{"compound": "tetragonal CsAgCl₂", "experiment": "CsAgCl2 (Cmcm): volume 29.84 Å³/atom (diffraction)", "method": "DFT (LDA)", "cell volume per atom [Å^3/atom]": 28.0}
{"compound": "LuScAu2O6", "space_group": "P2/m", "system": "+4.5% biaxial strain in the (100) plane", "method": "DFT-r2SCAN", "cell volume per atom [Å^3/atom]": 14.3}
{"compound": "CuAgHgSnS₄", "space_group": "I4̄, #82", "method": "DFT-HSE06", "cell volume per atom [Å^3/atom]": 23.1}
{"compound": "Cd2Sn2AsSb3", "space_group": "C2", "method": "HISS", "cell volume per atom [Å^3/atom]": 32.4}
{"compound": "ordered Zn₀.₅Cd₀.₅O", "space_group": "P6̄m2, #187", "method": "DFT (LDA)", "cell volume per atom [Å^3/atom]": 13.1}
{"compound": "L10 FePt", "space_group": "P4/mmm", "system": "at 12 GPa", "experiment": "FePt (P4/mmm) at ambient pressure: volume 13.80 Å³/atom (diffraction)", "method": "OFR2", "cell volume per atom [Å^3/atom]": 12.9}
{"compound": "Ag₃SO₄F", "space_group": "P4̄3m, #215", "method": "DFT-r2SCAN", "cell volume per atom [Å^3/atom]": 13.8}
{"compound": "BaRh₂Sn", "space_group": "R3̄m, #166", "system": "uniaxial strain ∥ [0001]: +0.75%", "method": "DFT-r2SCAN", "cell volume per atom [Å^3/atom]": 25.5}
{"compound": "In₂GaPAs₂", "space_group": "I4̄m2, #119", "method": "DFT-r2SCAN", "cell volume per atom [Å^3/atom]": 25.6}
{"compound": "ZrSn2S4Se2", "space_group": "Cm", "method": "r²SCAN+D3(BJ)", "cell volume per atom [Å^3/atom]": 24.3}
{"compound": "ordered Ba₀.₇₅Ca₀.₂₅Te", "space_group": "Cmmm, #65", "system": "under biaxial strain of -2% in the (001) plane", "method": "optB88-vdW", "cell volume per atom [Å^3/atom]": 39.8}
{"compound": "ZrTaAlC", "space_group": "Cm, #8", "method": "DFT-r2SCAN", "cell volume per atom [Å^3/atom]": 15.7}
{"compound": "CuNiSn₄", "space_group": "R3̄m, #166", "method": "AM05", "cell volume per atom [Å^3/atom]": 20.7}
{"compound": "Ti₆N", "space_group": "P3̄1m, #162", "method": "optB88-vdW", "cell volume per atom [Å^3/atom]": 15.3}
{"compound": "SnMoS4", "space_group": "Cm", "system": "+3% biaxial strain in the (100) plane", "method": "rVV10", "cell volume per atom [Å^3/atom]": 22.3}
{"compound": "LiF", "space_group": "P6₃/mmc, #194", "experiment": "LiF (Fm-3m): volume 8.17 Å³/atom (diffraction)", "method": "PET-OMat-S+D3(BJ) (machine-learned potential)", "cell volume per atom [Å^3/atom]": 9.4}
{"compound": "ordered In₀.₂Ga₀.₈Bi", "space_group": "I4̄m2, #119", "method": "optB88-vdW", "cell volume per atom [Å^3/atom]": 35.4}
{"compound": "ordered K₂.₅Rb₀.₅TeF", "space_group": "I4/mmm, #139", "method": "DFT-r2SCAN", "cell volume per atom [Å^3/atom]": 29.9}
{"compound": "ordered Sn₀.₂₅Ge₀.₆₂₅Si₀.₁₂₅", "space_group": "P3m1, #156", "method": "GFN1-xTB (tight binding)", "cell volume per atom [Å^3/atom]": 26.0}
{"compound": "PbCd2SeTe2", "space_group": "Cm", "system": "-0.75% uniaxial strain along [010]", "method": "DFT-PBEsol", "cell volume per atom [Å^3/atom]": 35.2}
{"compound": "Au2HPS4", "space_group": "P1", "method": "DFT-r2SCAN", "cell volume per atom [Å^3/atom]": 24.0}
{"compound": "hexagonal Na₃Sb", "experiment": "volume 29.48 Å³/atom (diffraction)", "method": "CHGNet 0.3.0 (machine-learned potential)", "cell volume per atom [Å^3/atom]": 30.4}
{"compound": "Zn₂Ge₃O₈", "space_group": "C2/m, #12", "experiment": "Zn2Ge3O8 (P4332): volume 10.65 Å³/atom (diffraction)", "method": "DFT-r2SCAN", "cell volume per atom [Å^3/atom]": 10.4}
{"compound": "Ca₂ThS₄", "space_group": "Cmmm, #65", "method": "DFT-r2SCAN", "cell volume per atom [Å^3/atom]": 27.5}
{"compound": "LuSc3In4", "space_group": "I4/mmm", "method": "DFT-HSE06", "cell volume per atom [Å^3/atom]": 23.0}
{"compound": "Zr₄TiGa", "space_group": "P4/mmm, #123", "method": "DFT-HSE06", "cell volume per atom [Å^3/atom]": 20.9}
{"compound": "BaMgHg₂Al₂", "space_group": "P3̄m1, #164", "method": "DFT-r2SCAN", "cell volume per atom [Å^3/atom]": 24.9}
{"compound": "Sr3VPO8", "space_group": "R3m", "system": "at 10 GPa", "method": "r²SCAN+D3(BJ)-ATM", "cell volume per atom [Å^3/atom]": 12.2}
{"compound": "PdAuAgIn", "space_group": "I-4m2", "system": "-2.4% biaxial strain in the (100) plane", "method": "DFT-HSE06", "cell volume per atom [Å^3/atom]": 17.3}
{"compound": "Ca2SeTe", "space_group": "R-3m", "method": "DFT-r2SCAN", "cell volume per atom [Å^3/atom]": 29.3}
{"compound": "ScIr₂Ga", "space_group": "Fm3̄m, #225", "system": "under biaxial strain of +2% in the (110) plane", "method": "DFT-PBEsol", "cell volume per atom [Å^3/atom]": 15.1}
{"compound": "δ-Pd₂Al₃", "method": "r²SCAN+SOC", "cell volume per atom [Å^3/atom]": 15.9}